Computed values

We ran HSE06@PBE on a sheet of InSbSeTe2 (bilayer, one layer rotated by 180°, Te directly above Se) (remark: doubtful) and found that its E_vac − E_VBM is 5.65 eV.
When Al2YLaO6 [R32] ((1+1) SL) is calculated with DFT-PBE, the formation energy is -3.24 eV per atom.
When a sheet of TaS2 (bilayer, 180° twist, S on top of S) is calculated with PBE+D3(BJ), the DOS near E_F (about ±0.2 eV) is 0.748 states/eV per atom and the interlayer binding energy of the bilayer is 0.364 J m-2.
When ordered Si0.5Ge0.5 [Pmma] ((4+4) SL) is calculated with DFT-PBEsol, the atomic volume is 21.3 Å^3/atom.
We ran DFT (LDA) on SiGeS4 [Pbcm] (2 + 2 superlattice) and found that its orientationally averaged effective hole mass (harmonic average) is 1.357 mₑ.
We ran PBE+D3(BJ) on a sheet of SbNbC2 (bilayer, one layer rotated by 180°, Sb directly above C) and found that its interlayer binding energy of the bilayer is 0.374 J m-2.
We ran TPSS on a sheet of Bi2Se3 and found that its E_vac − E_CBM is 5.00 eV.
When AlGaS3 [Cc] is calculated with GW (G₀W₀@PBE), the calculated energy band gap is 3.45 eV.
We ran PBE+D3 on a sheet of CdCl2 (2L, θ = 180°, Cl aligned over a deeper Cl atom) and found that its interlayer binding energy of the bilayer is 0.168 J m-2.
When Ni4PtPdCo2 [P2/m] ((1+1) SL) is calculated with PET-OMat-S (machine-learned potential), the G_Hill is 93.68 GPa and the Young's modulus (Voigt–Reuss–Hill average) is 239.1 GPa.
We ran PET-OMat-S (machine-learned potential) on ordered RbLiSe0.5S0.5 [Pmm2] ((3+3) SL) and found that its formation energy is -1.19 eV per atom.
When ZrTiS4 [P-3m1] is calculated with r²SCAN+rVV10 (remark: doubtful: it includes the strain energy of another functional's geometry), the formation energy is -1.69 eV per atom.
When a sheet of CoBr2 (2L, θ = 180°, Br aligned over a deeper Br atom) is calculated with LDA (VWN), the largest on-site spin moment is 2.405 μB.
We ran DFT-PBEsol on MoVN2 [P-6m2] and found that its atomic volume is 9.2 Å^3/atom.
In the lab, Pd (Fm-3m) shows a volume of 14.75 Å³/atom (diffraction). When Pd is calculated with DFT-PBE, the atomic volume is 15.3 Å^3/atom.
When Ag4ThLa [P6/mmm] ((1+1) SL) is calculated with DFT-PBEsol, the bulk modulus K is 74 GPa.
When Pd2Au [P-3m1] is calculated with DFT-PBEsol, the DOS near E_F (about ±0.4 eV) is 1.046 states/eV per atom.
When TcNi [P4/mmm] (1 + 1 superlattice) is calculated with DFT-PBEsol, the DOS near E_F (about ±0.4 eV) is 1.201 states/eV per atom.
We ran PET-OMat-S (machine-learned potential) on ordered Nb2Al0.5Ga0.5C [P-3m1] ((2+2) SL) and found that its atomic volume is 14.8 Å^3/atom.
When ordered Zn0.5Cd0.5CO3 [R32] ((2+2) SL) is calculated with DFT-PBEsol, the CBM effective mass is 0.71 mₑ.
We ran DFT-PBE on ordered In0.5Al0.5Sb0.25As0.5P0.25 [Pmm2] ((1+1) SL) (remark: doubtful) and found that its orientationally averaged effective hole mass (harmonic average) is 0.350 mₑ.
We ran RPBE on ordered Cd0.25Hg0.25Zn0.5Se0.5Te0.5 [Pmm2] ((1+1) SL) and found that its orientationally averaged effective hole mass (harmonic average) is 0.108 mₑ.
When RbNaLi2Se4 [P-6m2] (3 + 3 superlattice) is calculated with PBE+D3(BJ), the calculated energy band gap is 0.55 eV.
We ran DFT-PBEsol on ordered Al0.25In0.25Ga0.5Sb [P222] ((1+1) SL) and found that its atomic volume is 23.8 Å^3/atom.